monoclinic ZrSeTe (space group C2/m, no. 12) | rev-vdW-DF2 (remark: doubtful: it relaxed to a cell whose proportions differ from the given one's by over 8%) | V/N: 27.9 A^3/atom
trigonal Sn2Mg2SSe3 (space group P3m1, no. 156) | PET-OMAD-S (machine-learned potential) | V/N: 29.6 A^3/atom
tetragonal VCr7 (space group I4/mmm, no. 139), at 2 gigapascals | HSE06 hybrid DFT | V/N: 11.2 A^3/atom
tetragonal Mn3CoFe6Ni6 (space group I4mm, no. 107), -1.5% [001] uniaxial strain | r2SCAN meta-GGA (remark: doubtful) | V/N: 11.7 A^3/atom
tetragonal Pd5CuP (space group P4/mmm, no. 123) | optPBE-vdW | V/N: 15.1 A^3/atom
tetragonal Pt8Sn (space group I4/mmm, no. 139), (110)-plane biaxial strain: +1.6% | GFN1-xTB (tight binding) | V/N: 16.7 A^3/atom
tetragonal Cr2PtCu (space group P4/mmm, no. 123) | GGA-PBEsol | V/N: 12.7 A^3/atom
hexagonal Ti4Ni3 (space group P6/mmm, no. 191) | r2SCAN+rVV10 | V/N: 13.4 A^3/atom
orthorhombic V6CrOsRu4 (space group Immm, no. 71) | HSE06 hybrid DFT | V/N: 12.9 A^3/atom
tetragonal Ba2SnGeO6 (space group P4/mmm, no. 123) | GGA-PBEsol | V/N: 13.0 A^3/atom
rhombohedral LaCrH6 (space group R-3m, no. 166) | optB86b-vdW (remark: not the ground state) | V/N: 9.3 A^3/atom
tetragonal Pt8Al (space group I4/mmm, no. 139), -3% [001] uniaxial strain | OFR2 | V/N: 14.8 A^3/atom
1T-TaS2 (space group P-3m1), +1% uniaxial strain along [11-20] | rev-vdW-DF2 | V/N: 19.2 A^3/atom [measured: unstrained TaS2 (Fmm2): volume = 35.06 Å³/atom (diffraction)]
triclinic C7H5NO5 (space group P-1, no. 2), (001)-plane biaxial strain: +0.75% | r2SCAN+D3(BJ) | V/N: 9.6 A^3/atom [measured: unstrained C7H5NO5 (P-1): volume = 9.91 Å³/atom (120 K, diffraction)]
C11b Cr2Al (space group I4/mmm, no. 139), +0.5% [001] uniaxial strain | r2SCAN+rVV10 | V/N: 12.2 A^3/atom
monoclinic Zn4S3Te (space group Pm, no. 6) | GGA-PBEsol | V/N: 21.2 A^3/atom